Within HSE06, IrSbP (space group P21/c) (+1.6% biaxial strain in the (001) plane) (remark: doubtful) is found to have a m_h* (harmonic average over directions) of 0.304 m₀.

C2H3N5O2 (space group P212121, no. 19) was studied in HSE06+D3(BJ) (remark: doubtful), where its m_h* (harmonic average over directions) equals 7.258 m₀.

Within mTASK, a two-dimensional (2D) nanosheet of BiGeScTe4 (biaxial strain ε_∥ = +0.5%) is found to have a m_h* (harmonic average over directions) of 0.465 m₀.

Bi2O2Se (space group I4/mmm) (+0.75% shear strain between [001] and [100]) was studied in LDA (remark: doubtful), where its m_h* (harmonic average over directions) equals 0.463 m₀. Experiment gives unstrained Bi2O2Se (I4/mmm) a hole mass of 2.41 m_e (single crystal, longitudinal, ARPES).

Within mBJ, wurtzite CdSe is found to have a m_h* (harmonic average over directions) of 0.424 m₀. Experimentally, CdSe (P63mc) has a hole mass of 0.6 m_e (density-of-states).

Within GLLB-SC, Ge3Si3N8 (space group R3) (-3% uniaxial strain along [0001]) is found to have a m_h* (harmonic average over directions) of 1.573 m₀.

Within PBEsol, MgAg2ZrSe4 (space group I-4) (+3.6% biaxial strain in the (001) plane, other dimensions held) is found to have a m_h* (harmonic average over directions) of 1.048 m₀, a ΔE vs. the undeformed cell of 21.22 meV atom⁻¹ and an avg. in-plane stress (+ = tension) of 3.283 GPa.

Within HSE06+D3(BJ), C16H14IN3Se2 (space group P1, no. 1) (remark: doubtful) is found to have a m_h* (harmonic average over directions) of 3.789 m₀.